Within r2SCAN+rVV10, rock salt lanthanum monotelluride is found to have a volume of 33.7 Å³/atom. When LaTe (Fm-3m) is measured, the volume is 32.91 Å³/atom (diffraction).
O21 S6 Sb2 in P$\bar{1}$, #2 was studied in r2SCAN+rVV10, where its volume equals 13.2 Å³/atom. In experiments on O21 S6 Sb2 (P-1), the volume is 13.51 Å³/atom (diffraction).
Al1 Cs1 Se4 Si1 in I$\bar{4}$, #82 was studied in r2SCAN+rVV10, where its volume equals 30.6 Å³/atom.
Within r2SCAN, nadorite (PbSbO$_2$Cl) is found to have a volume of 19.0 Å³/atom. As measured, PbSbO2Cl (Cmcm) has a volume of 18.69 Å³/atom (diffraction).
ZrGeTe3Se in P21/m was studied in r2SCAN+rVV10, where its volume equals 30.2 Å³/atom.
Within r2SCAN, tetragonal lead tellurite is found to have a volume of 17.2 Å³/atom. As measured, PbTeO3 (C2/c) has a volume of 17.79 Å³/atom (diffraction).
Within r2SCAN, Be1 Co1 Ga2 Th1 in I4mm, #107 is found to have a volume of 16.7 Å³/atom.
Au1 Ge4 Rb3 in Pmmn, #59 was studied in HSE06, where its volume equals 33.9 Å³/atom. Experimentally, it has a volume of 32.68 Å³/atom (diffraction).
B2 Be2 O7 Th1 in Pnma, #62 was studied in r2SCAN, where its volume equals 8.4 Å³/atom.
beryllium fluoride in Cc, #9 was studied in r2SCAN+rVV10, where its volume equals 15.8 Å³/atom. In experiments on BeF2 (P6222), the volume is 12.43 Å³/atom (diffraction).
Within r2SCAN+rVV10, S2 Sn1 V1 in P$\bar{6}$m2, #187 is found to have a volume of 19.2 Å³/atom.
Po2 Sb2 Se1 in R$\bar{3}$m, #166 was studied in rev-vdW-DF2, where its volume equals 32.6 Å³/atom.
Within PBEsol, sodium antimony disulfide in R$\bar{3}$m, #166 is found to have a volume of 22.4 Å³/atom. When NaSbS2 (P-1) is measured, the volume is 23.95 Å³/atom (diffraction).
Si2 Tc2 Y1 in I4/mmm, #139 was studied in r2SCAN, where its volume equals 17.1 Å³/atom.
Within r2SCAN, H2 Pt4 Si1 in P4/mmm, #123 is found to have a volume of 12.3 Å³/atom.
Within r2SCAN+rVV10, Cs1 Ga1 O2 in I$\bar{4}$2d, #122 is found to have a volume of 17.5 Å³/atom.
Within r2SCAN, Bi1 In1 Pb2 in P4/mmm, #123 is found to have a volume of 30.5 Å³/atom.
Within r2SCAN, H2 Na1 Pt1 in R$\bar{3}$m, #166 is found to have a volume of 10.7 Å³/atom.
Within r2SCAN+U, Cu1 F6 Fe1 Li2 in P1, #1 is found to have a volume of 10.5 Å³/atom.
Within optB86b-vdW, Cl8 Ga2 Sn1 in C2/m, #12 is found to have a volume of 28.5 Å³/atom.
Br9 P1 Te1 in Ima2, #46 was studied in r2SCAN+D4, where its volume equals 34.0 Å³/atom.
indium monoxide in Fm$\bar{3}$m, #225 was studied in r2SCAN, where its volume equals 16.1 Å³/atom.
BaNb2WSe6 in P-62m was studied in r2SCAN+rVV10, where its volume equals 25.5 Å³/atom.
Within r2SCAN, C1 S2 Sc3 in P$\bar{3}$m1, #164 is found to have a volume of 16.1 Å³/atom.